According to DFT-PBEsol, In2Ga5P7 (space group R3m, #160) (uniaxially strained by +3% along [1-100]) has a unit-cell parameter a of 4.011 angstrom, a unit-cell edge length c of 67.31 angstrom, a ρ_calc of 4.307 g/cm3, a nearest-neighbor distance averaged over all atoms of 2.378 angstrom, a shortest In–X distance (X in the first shell) of 2.485 angstrom and a longest In bond length in the first coordination shell of 2.539 angstrom.
At the HSE06@PBE level, tungsten disulfide (WS2) (space group P6_3/mmc, #194) (applied [11-20]–[0001] shear of +1.5%) shows a calculated VBM–CBM gap of 1.3 eV. When unstrained WS2 (P63/mmc) is measured, the band gap is 1.35 eV (indirect).
At the DFT (LDA) level, ScGe2SbS5 (space group P3m1, #156) shows a formation enthalpy of -1.0 eV/atom.
At the vdW-DF-cx level, SnGeS4 (space group P-3m1) (+2.25% shear strain between [11-20] and [0001]) shows a calculated lowest direct bandgap of 1.014 eV.
At the DFT-PBEsol level, wurtzite CdSe (space group P63mc) (-1% uniaxial strain along [0001]) (remark: without LO-TO splitting) shows an ω_max(Γ) of 188 cm^-1.
At the DFT (r2SCAN) level, Zr2N2O (space group Cc, #9) shows an average distance from the Zr site to the atoms in its nearest-neighbour shell of 2.186 angstrom.
At the DFT-PBEsol level, B1 cesium hydride shows a mean atomic volume of 31 Å³/atom. In experiments on CsH (Fm-3m), the volume is 32.40 Å³/atom (diffraction).
At the DFT-PBEsol level, NaCuB2Te4 (space group I422, #97) shows a mean atomic volume of 21 Å³/atom.
At the PBE+U level, BaSr3V2O8 (space group Cm, #8) shows a mean atomic volume of 14 Å³/atom.
At the DFT-PBEsol level, ordered Al0.5In0.5 (space group P4/mmm, #123) shows a formation enthalpy of 0.1 eV/atom.
According to MACE-MPA-0 (machine-learned potential), fluorite-type cobalt disilicide ((001) in-plane biaxial strain of -0.8%) has a strain energy per atom of 0.865 meV atom⁻¹ and a mean biaxial stress (tension positive) of -1.339 GPa.
According to DFT (LDA), wurtzite indium arsenide (space group P6_3mc, #186) (remark: without LO-TO splitting) has an ω_max(Γ) of 216 cm^-1. Experiment gives InAs (P63mc) a highest zone-centre phonon of 217.2 cm⁻¹ (nanostructure, 78 K, Raman scattering).
At the SevenNet-0 (machine-learned potential) level, PtNi3Ge2Si2 (space group Pm) shows a bulk modulus K of 146 GPa.
At the PET-OMAD-S (machine-learned potential) level, Heusler TiFe2Sn ((001) in-plane biaxial strain of -1%) shows a min. optical phonon freq. at Γ (imag. as negative) of 225.9 cm^-1.
According to PBE+D3, In2GaSb3 (space group P3m1, #156) (remark: doubtful) has an average DOS within approximately ±0.2 eV of the Fermi level of 0.035 states/eV per atom.
At the rVV10 level, NbTe (space group P-3m1) shows an average DOS within approximately ±0.4 eV of the Fermi level of 1.005 states/eV per atom.
At the DFT-PBE level, ZnTlGe (space group P6_3mc, #186) (lattice fixed to that of LiTlGe) shows an average DOS within approximately ±0.2 eV of the Fermi level of 0.414 states/eV per atom.
According to DFT-PBE, ordered MnSb0.75As0.25 (space group P-6m2, #187) has a unit-cell parameter a of 3.983 angstrom, a unit-cell edge length c of 11.18 angstrom, a ρ_calc of 7.134 g/cm3 and a nearest-neighbor distance averaged over all atoms of 2.671 angstrom.
According to DFT-PBEsol, Mg2CdZn2O5 (space group R3m, #160) (uniaxially strained by +3% along [0001]) has a mean atomic volume of 13 Å³/atom.
At the RPBE level, CaF2-type nickel disilicide shows a DOS at EF of 0.308 states/eV per atom.
According to DFT-PBE, hafnium germanate (HfGeO4) (space group Cmmm, #65) (uniaxially strained by +1.5% along [010]) has a strain energy per atom of 3.249 meV atom⁻¹ and a tension-positive uniaxial stress of 6.445 GPa.
At the DFT-PBEsol level, A15-type V3Ge (uniaxially strained by +1% along [111]) shows a mean atomic volume of 13 Å³/atom. As measured, unstrained V3Ge (Pm-3n) has a volume of 13.61 Å³/atom (diffraction).
According to DFT-PBE, Sr2Pd2In (space group C2/c) has a mean atomic volume of 26 Å³/atom. When Sr2Pd2In (C2/c) is measured, the volume is 25.54 Å³/atom (diffraction).
According to MACE-MPA-0 (machine-learned potential), KCoSe2 (space group C2/c, #15) (remark: not the ground state; without LO-TO splitting) has an ω_max(Γ) of 236 cm^-1.